DFT results

Within DFT-r2SCAN, Ba2YTaO6 (Fm-3m) is found to have a lattice constant a of 8.462 Å, a density of 7.020 g/cm³, a mean distance to the nearest neighbour of 2.220 Å and a shortest distance between two atoms of 1.997 Å. In experiments on it, a = 8.42 Å (laboratory powder X-ray diffraction).
Within DFT-PBE, AlGaNP (R3m, rhombohedral) is found to have a lattice constant a of 3.548 Å and a lattice constant c of 17.55 Å.
Within DFT-PBEsol, a thin (10-10)-oriented layer of PdTe2 (film thickness ~10 Å) is found to have a lattice constant a of 4.039 Å, a lattice constant b of 5.074 Å, a mean distance to the nearest neighbour of 2.651 Å and a height between the outermost atoms of 9.136 Å.
Within DFT-PBEsol, HgCaOS (P63mc, hexagonal) (biaxially strained by +1.6% in the ordered crystal's own (0001) plane) is found to have a lattice constant a of 3.895 Å and a lattice constant c of 12.00 Å.
Within DFT-r2SCAN, P substituting for S in Pb2SSe (R-3m) (14.3% P) is found to have a lattice constant a of 4.292 Å, a lattice constant c of 20.94 Å, a mean distance from the doped site to its 6 nearest neighbours of 2.922 Å and a change in volume per atom of -0.732 %.
Within DFT-PBEsol, iron incorporated on the manganese sublattice (Fe_Mn) in MnB2 (P6/mmm, hexagonal) (1 out of 8) is found to have a lattice constant a of 2.978 Å, a lattice constant c of 2.894 Å, a mean distance from the doped site to its 12 nearest neighbours of 2.246 Å and a change in volume per atom of -0.120 %.
GeSi2N4 (Pm, monoclinic) was studied in DFT-PBE, where its lattice constant a equals 7.803 Å, its lattice constant b equals 2.986 Å and its lattice constant c equals 7.813 Å.
P substituting for Te (site 4 of 4) in WMoTe4 (P21/m) (6.25% P) was studied in PBE+D3(BJ), where its lattice constant a equals 6.288 Å, its lattice constant b equals 3.468 Å, its lattice constant c equals 13.35 Å, its mean distance from the doped site to its 3 nearest neighbours equals 2.435 Å and its change in volume per atom equals -1.017 %.
Indium incorporated on the germanium sublattice (In_Ge) (site 3 of 4) in Ge2SiN4 (Pm, monoclinic) (1 out of 12) was studied in DFT-PBE, where its lattice constant a equals 8.030 Å, its lattice constant b equals 3.069 Å, its lattice constant c equals 8.046 Å, its mean distance from the doped site to its 4 nearest neighbours equals 2.063 Å and its change in volume per atom equals 2.278 %.
SnSi9 (Cm) was studied in DFT-r2SCAN, where its lattice constant a equals 6.786 Å, its lattice constant b equals 3.931 Å, its lattice constant c equals 16.22 Å, its density equals 2.878 g/cm³, its mean distance to the nearest neighbour equals 2.370 Å and its mean distance from Sn to its 4 nearest neighbours equals 2.518 Å.
PdAs2 (C2/c, monoclinic) was studied in DFT (LDA), where its lattice constant a equals 6.912 Å, its lattice constant b equals 6.161 Å and its lattice constant c equals 6.148 Å.
Within DFT-PBEsol, L12 AuPd3 is found to have a lattice constant a of 3.926 Å, a density of 14.17 g/cm³, a mean distance to the nearest neighbour of 2.776 Å and a shortest distance between two atoms of 2.776 Å.
Sr2PtAgAs2 (P-6m2) was studied in DFT-PBEsol, where its lattice constant a equals 4.341 Å and its lattice constant c equals 8.725 Å.
Zr substituting for Lu (next to 6 S) in LuSF (R-3m) (25% Zr) was studied in DFT-PBEsol, where its lattice constant a equals 3.822 Å, its lattice constant c equals 24.84 Å, its mean distance from the doped site to its 6 nearest neighbours equals 2.626 Å and its change in volume per atom equals -2.914 %.
Within DFT-PBE, indium incorporated on the zinc sublattice (In_Zn) in ordered Mg0.5Zn0.5O (P-4m2, tetragonal) (1 out of 8) is found to have a lattice constant a of 3.306 Å, a lattice constant c of 4.608 Å, a mean distance from the doped site to its 4 nearest neighbours of 2.125 Å and a change in volume per atom of 2.811 %.
Within DFT-PBE, Bi2O2Se (I4/mmm) is found to have a lattice constant a of 3.925 Å and a lattice constant c of 12.39 Å. As measured, it has a = 3.88, c = 12.16 Å (tetragonal layered).
Within DFT-PBE, silicon incorporated on the boron sublattice (Si_B) in ScBSe3 (I-4m2, tetragonal) ((001) biaxial strain ε_∥ = -1.5% (ordered-cell indexing), 1 of 5 sublattice sites) is found to have a lattice constant a of 3.570 Å, a lattice constant c of 16.26 Å, a mean distance from the doped site to its 4 nearest neighbours of 2.366 Å and a change in volume per atom of 2.402 %.
Within DFT-PBEsol, HfTiSi4 (P2/c) is found to have a lattice constant a of 4.844 Å, a lattice constant b of 8.688 Å, a lattice constant c of 4.841 Å, a density of 6.326 g/cm³, a mean distance to the nearest neighbour of 2.554 Å and a β of the conventional cell of 119.2 °.
Within DFT-r2SCAN, As substituting for Te in wurtzite CdTe (P63mc) (1 in 18) is found to have a lattice constant a of 4.608 Å, a lattice constant c of 7.572 Å, a mean distance from the doped site to its 4 nearest neighbours of 2.598 Å and a change in volume per atom of -1.355 %.
Within DFT-PBEsol, molybdenum incorporated on the vanadium sublattice (Mo_V) in V2CoO6 (C2/m, monoclinic) (1 out of 6) (remark: doubtful: this method may have relaxed the cell to another structure than the given one) is found to have a lattice constant a of 9.840 Å, a lattice constant b of 3.289 Å, a lattice constant c of 7.033 Å and a mean distance from the doped site to its 4 nearest neighbours of 1.805 Å.
Within r2SCAN+D3(BJ), Bi2S3 (R-3m, rhombohedral) is found to have a lattice constant a of 4.014 Å, a lattice constant c of 28.04 Å, a density of 6.546 g/cm³, a mean distance to the nearest neighbour of 2.773 Å and a mean spacing of the layers of 9.346 Å. As measured, Bi2S3 (bismuthinite, stibnite type, Pnma) has a density of 6.8081 g/cm³ (299 K, X-ray diffraction).
Tellurium incorporated on the antimony sublattice (Te_Sb) in 2H-GaSb (doped with 12.5% tellurium) was studied in DFT-PBE, where its lattice constant a equals 4.413 Å, its lattice constant c equals 7.239 Å, its mean distance from the doped site to its 4 nearest neighbours equals 2.798 Å and its change in volume per atom equals 1.677 %.
Sb substituting for Ge (site 3 of 3) in Ge3Si5 (R3m) (1 in 12) was studied in DFT-PBE, where its lattice constant a equals 3.965 Å, its lattice constant c equals 38.68 Å, its mean distance from the doped site to its 4 nearest neighbours equals 2.607 Å and its change in volume per atom equals 1.225 %.
Platinum incorporated on the copper sublattice (Pt_Cu) in Al4CuTi (I-4m2, tetragonal) (1 out of 4) was studied in DFT-PBE, where its lattice constant a equals 3.936 Å, its lattice constant c equals 23.59 Å, its mean distance from the doped site to its 12 nearest neighbours equals 2.793 Å and its change in volume per atom equals 0.343 %.
TaHfN2 (Amm2, orthorhombic) was studied in DFT-PBEsol, where its lattice constant a equals 5.480 Å, its lattice constant b equals 9.081 Å and its lattice constant c equals 5.248 Å.
Within DFT-PBEsol, carbon incorporated on the nitrogen sublattice (C_N) (next to 1 Ga, 2 Mg and 1 Sn) in SnGaScMgN4 (Pm, monoclinic) ((100) biaxial strain ε_∥ = +3.6% (ordered-cell indexing), 1 of 16 sublattice sites) is found to have a lattice constant a of 5.198 Å, a lattice constant b of 3.491 Å, a lattice constant c of 6.116 Å, a mean distance from the doped site to its 4 nearest neighbours of 2.106 Å and a change in volume per atom of 1.348 %.
Within DFT-r2SCAN, a substitutional zirconium dopant (Zr_Li) in bcc Li (1 out of 54) (remark: doubtful) is found to have a lattice constant a of 3.441 Å.
Within DFT-PBEsol, Pt substituting for Ni in NiSc (P4/mmm) (under +3% of biaxial strain in the (001) plane, 12.5% Pt) is found to have a lattice constant a of 3.218 Å, a lattice constant c of 3.058 Å, a mean distance from the doped site to its 14 nearest neighbours of 2.939 Å and a change in volume per atom of 0.937 %.
Within DFT-PBE, germanium incorporated on the aluminum sublattice (Ge_Al) (site 2 of 5) in ordered AlP0.8As0.2 (R3m, rhombohedral) (doped with 6.67% germanium) is found to have a lattice constant a of 3.939 Å, a lattice constant c of 47.87 Å, a mean distance from the doped site to its 4 nearest neighbours of 2.445 Å and a change in volume per atom of 0.319 %.
Na2NiTiO4 (P2/m) was studied in DFT-PBE, where its lattice constant a equals 5.235 Å, its lattice constant b equals 3.041 Å and its lattice constant c equals 5.677 Å.
Within DFT (LDA), silicon incorporated on the gallium sublattice (Si_Ga) in ordered Ga0.5In0.5Sb (P3m1, trigonal) (doped with 25% silicon) is found to have a lattice constant a of 4.444 Å, a lattice constant c of 7.212 Å, a mean distance from the doped site to its 4 nearest neighbours of 2.659 Å and a change in volume per atom of 0.377 %.
Within PBE+D3(BJ), chlorine incorporated on the selenium sublattice (Cl_Se) in ordered InSe0.5S0.5 (R3m, rhombohedral) (doped with 25% chlorine) is found to have a lattice constant a of 3.941 Å, a lattice constant c of 24.64 Å, a mean distance from the doped site to its 3 nearest neighbours of 2.734 Å and a change in volume per atom of 0.152 %.